Computed values

DFT (PBEsol) run on orthorhombic Al₁₂CuRu (Amm2), at 5 GPa finished: lattice constant a = 8.662 Å, lattice constant b = 7.421 Å, lattice constant c = 6.503 Å, density = 3.880 g/cm³, mean distance to the nearest neighbour = 2.521 Å, shortest distance from Ru to its first shell of neighbours = 2.474 Å
DFT (PBE) run on cubic MoCaSr₂O₆ (Fm-3m) finished: lattice constant a = 8.325 Å, density = 4.689 g/cm³, mean distance to the nearest neighbour = 2.159 Å, shortest distance from O to its first shell of neighbours = 1.922 Å, longest distance from O to its first shell of neighbours = 1.922 Å
DFT-LDA run on tetragonal TlKTeCl₆ (I-4m2) finished: lattice constant a = 6.905 Å, lattice constant c = 9.760 Å, density = 4.167 g/cm³, mean distance to the nearest neighbour = 2.725 Å
DFT (PBEsol) run on tetragonal AlNaH₄ (P4₂/nmc) (remark: doubtful) finished: lattice constant a = 4.976 Å
r2SCAN meta-GGA run on InGa3AlP5 (R3m), +2.25% biaxial strain in the (0001) plane finished: lattice constant a = 4.007 Å, lattice constant c = 47.70 Å, density = 3.798 g/cm³, mean distance to the nearest neighbour = 2.384 Å, shortest distance from P to its first shell of neighbours = 2.355 Å, longest distance from P to its first shell of neighbours = 2.552 Å
DFT (PBEsol) run on trigonal Al₂W₃Zr₃C₄ (P3m1) finished: lattice constant a = 3.126 Å, lattice constant c = 19.10 Å, density = 9.525 g/cm³, mean distance to the nearest neighbour = 2.279 Å
DFT-LDA run on orthorhombic NiPtMn₂ (Pmmm), under biaxial strain of +1% in the (001) plane (remark: doubtful) finished: lattice constant a = 2.574 Å, lattice constant b = 3.633 Å, lattice constant c = 4.946 Å, density = 13.05 g/cm³, mean distance to the nearest neighbour = 2.266 Å, shortest distance from Pt to its first shell of neighbours = 2.473 Å
rev-vdW-DF2 run on monoclinic SnPb₃O₄ (Pm), under biaxial strain of +2% in the (001) plane finished: lattice constant a = 5.685 Å, lattice constant b = 4.769 Å, lattice constant c = 5.856 Å, density = 8.450 g/cm³, mean distance to the nearest neighbour = 2.214 Å, shortest distance from O to its first shell of neighbours = 2.104 Å
DFT (PBEsol) run on rhombohedral ordered Zr₀.₈Ti₀.₂N (R-3m) finished: lattice constant a = 3.177 Å, lattice constant c = 38.78 Å, density = 7.098 g/cm³, mean distance to the nearest neighbour = 2.234 Å
DFT (PBE) run on alpha-Ta₅Si₃ (I4/mcm) finished: lattice constant a = 6.557 Å, lattice constant c = 11.94 Å, density = 12.80 g/cm³, mean distance to the nearest neighbour = 2.573 Å; vs lab value: a = 9.88 Å (T1, tetragonal), density = 13.06 g/cm³ (given as specific gravity)
DFT (PBEsol) run on monoclinic LiBO₂, uniaxial strain ∥ [001]: -2.25% finished: lattice constant a = 5.886 Å, lattice constant b = 4.372 Å, lattice constant c = 6.261 Å, density = 2.280 g/cm³, mean distance to the nearest neighbour = 1.497 Å, shortest distance from O to its first shell of neighbours = 1.332 Å; vs lab value: LiBO2 (monoclinic, infinite BO2 chains, P21/c): a = 5.853, b = 4.346 Å (single crystal, P2_1/c setting, single-crystal XRD, on the paper's own axes); unstrained LiBO2 (P21/c): density = 2.18 g/cm³
r2SCAN+D3(BJ) run on trigonal Ga₂In₂Se₃Te (P3m1) finished: lattice constant a = 3.967 Å, lattice constant c = 16.76 Å, density = 5.335 g/cm³, mean distance to the nearest neighbour = 2.598 Å, shortest distance from Se to its first shell of neighbours = 2.530 Å, longest distance from Se to its first shell of neighbours = 2.631 Å
DFT (PBE) run on trigonal AlInNSb (P3m1), uniaxial strain ∥ [0001]: -2% finished: lattice constant a = 3.963 Å, lattice constant c = 6.477 Å, density = 5.232 g/cm³, mean distance to the nearest neighbour = 2.170 Å, shortest distance from N to its first shell of neighbours = 1.864 Å, longest distance from N to its first shell of neighbours = 1.864 Å
DFT (PBEsol) run on tetragonal VTaO₅ (I4mm) finished: lattice constant a = 5.078 Å, lattice constant c = 9.137 Å, density = 4.396 g/cm³, mean distance to the nearest neighbour = 1.795 Å, shortest distance from Ta to its first shell of neighbours = 1.870 Å, longest distance from Ta to its first shell of neighbours = 1.917 Å
PBE+U run on rhombohedral Ti₃GdF₁₅ (R3m) finished: lattice constant a = 12.44 Å, lattice constant c = 5.753 Å
PBE+D3(BJ) run on monoclinic MoWNbS₆ (Cm), under biaxial strain of +1% in the (100) plane finished: lattice constant a = 11.88 Å, lattice constant b = 3.243 Å, lattice constant c = 9.563 Å, density = 5.894 g/cm³, mean distance to the nearest neighbour = 2.409 Å, shortest distance from W to its first shell of neighbours = 2.392 Å